rhombohedral NiAgAl2 (space group R3m, rhombohedral), -1.5% biaxial strain in the (0001) plane by EAM (force field) (remark: doubtful: it relaxed to a cell whose proportions differ from the given one's by over 8%) -> volume 15 Å³/atom
pyrite-type palladium diselenide by DFT (PBE) -> formation energy -0.3 eV/atom
trigonal InAlP2 (space group P3m1, trigonal), +2% biaxial strain in the (11-20) plane by PET-MAD-S 1.6 (machine-learned potential) -> volume 24 Å³/atom
monoclinic Pt3Pd4NiSi8 (space group Pm, monoclinic), +3% uniaxial strain along [100], other dimensions held by DFT (r2SCAN) -> density of states within about 0.4 eV of the Fermi level 0.244 states/eV per atom
tetragonal Sr3Hf2ZrO9 (space group P4/mmm, tetragonal) by DFT (PBEsol) (remark: doubtful) -> hole mass (harmonic mean over directions) 1.223 m_e
cubic SrTiO3 (space group Pm-3m), +1% uniaxial strain along [001] by r²SCAN+D3(BJ) -> lowest optical phonon at the zone centre (negative if imaginary) -131.9 cm⁻¹
rhombohedral Fe3Pb2 (space group R-3m, rhombohedral) by DFT (PBEsol) -> magnetic moment 1.3 μB/atom
orthorhombic Co5Ru3Si2Ge2 (space group Pmm2, orthorhombic), on the lattice of Co5Ni3Si2Ge2 by DFT (PBE) -> mean distance to the nearest neighbour 2.307 Å, mean distance from the Ru site to its first shell of neighbours 2.599 Å
2H-tungsten diselenide, +1% biaxial strain in the (0001) plane by PET-OMat-S+D3(BJ) (machine-learned potential) -> energy relative to the unstrained cell 2.737 meV/atom, mean in-plane stress, positive in tension 2.150 GPa
trigonal In2AlP2As (space group P3m1, trigonal) by WC -> hole mass (harmonic mean over directions) 0.106 m_e
ScTaMn4 (space group P-6m2), +0.8% biaxial strain in the (0001) plane by PET-OMat-S (machine-learned potential) -> volume 14 Å³/atom
orthorhombic Li2MnSiO4 (lithium manganese silicate) (space group Fmm2, orthorhombic), +1% biaxial strain in the (100) plane by DFT (PBEsol) -> volume 10 Å³/atom [observed: unstrained Li2MnSiO4 (Pmn21): volume = 10.52 Å³/atom (295 K, diffraction)]
tetragonal AlCu (space group P4/mmm, tetragonal) by DFT (PBE) -> resistivity times mean free path, ρλ (in the basal plane) 9.018 10⁻¹⁶ Ω m², resistivity times mean free path, ρλ (along c) 6.406 10⁻¹⁶ Ω m²
trigonal InAlSeTe (space group P3m1, trigonal) by GLLB-SC -> computed smallest direct gap 1.144 eV
CoGeH3 (space group Cmcm) by rev-vdW-DF2 -> density of states within about 0.2 eV of the Fermi level 0.424 states/eV per atom
rhombohedral GaBSb2 (space group R3m, rhombohedral) by revPBE -> density of states within about 0.2 eV of the Fermi level 0.052 states/eV per atom
rhombohedral Hf3Ti2N5 (space group R-3m, rhombohedral), -1% uniaxial strain along [0001] by PET-OMat-S (machine-learned potential) -> volume 11 Å³/atom
cubic potassium bismuthide, -1% uniaxial strain along [110] by DFT (r2SCAN) -> volume 40 Å³/atom [observed: unstrained K3Bi (P63/mmc): volume = 45.17 Å³/atom (diffraction)]
trigonal Al5GaSb6 (space group P31m, trigonal) by vdW-DF-C09 (remark: doubtful: it includes the strain energy of another functional's geometry) -> formation energy -0.1 eV/atom
MgMn2Se4 (space group Fd-3m), no spin by DFT-LDA -> lattice constant a 10.21 Å, density 5.622 g/cm³, mean distance to the nearest neighbour 2.414 Å
B2 AlRu by AM05 -> density of states within about 0.2 eV of the Fermi level 0.774 states/eV per atom, mean Fermi velocity 5.696 10⁵ m/s
orthorhombic Ge2N2O (space group Cmc21, orthorhombic) by PBE+rVV10L -> formation energy -0.6 eV/atom
monoclinic NaLi2F3 (space group P2/m, monoclinic), +0.5% biaxial strain in the (010) plane by PET-MAD-S 1.6 (machine-learned potential) -> volume 10 Å³/atom
tetragonal Ba2ScTaO6 (space group P4/mmm, tetragonal) by SevenNet-l3i5 (machine-learned potential) -> elastic constant C44 82.79 GPa, Poisson's ratio (Hill average) 0.241, longitudinal speed of sound in a polycrystal 6.136 km/s, transverse speed of sound in a polycrystal 3.583 km/s, elastic Debye temperature 485.6 K
orthorhombic InGaAlN3 (space group Cmc21, orthorhombic), at 5 GPa by DFT (PBEsol) -> longest distance from Al to its first shell of neighbours 1.899 Å, change in volume -2.704 %
orthorhombic PdPtGeSi (space group Pmn21, orthorhombic) by PW91 -> density of states within about 0.2 eV of the Fermi level 0.245 states/eV per atom
CdMnTe2 (space group R3m) by DFT-LDA (remark: not the ground state) -> computed band gap 0.5 eV [observed: CdMnTe2 (alloy, F-43m): band gap = 2.2 eV (293 K, optical absorption edge)]
tetragonal CaPbHf2O6 (space group P4/mmm, tetragonal) by DFT (PBE) -> shear modulus (Hill average) 81.55 GPa, Young's modulus (Hill average) 209.3 GPa, elastic constant C11 327.8 GPa, elastic constant C12 78.21 GPa, elastic constant C13 78.05 GPa
InAlNSb (space group P3m1), +1.5% shear strain between [11-20] and [1-100] by DFT (PBEsol) -> density of states within about 0.2 eV of the Fermi level 0.241 states/eV per atom, shear stress 0.143 GPa
rhombohedral RuCo2NiSi8 (space group R3m, rhombohedral), -1.5% uniaxial strain along [11-20] by SevenNet-0 (machine-learned potential) -> energy relative to the unstrained cell 0.281 meV/atom, uniaxial stress, positive in tension -0.408 GPa
tetragonal Sc2Pd2Pb (space group P4/mbm, tetragonal) by PET-OMat-S (machine-learned potential) -> volume 20 Å³/atom
MoSSe, two-dimensional (2D) nanosheet, +3% biaxial strain in its plane by PET-OMat-S (machine-learned potential) (remark: without LO-TO splitting) -> highest zone-center phonon 405 cm-1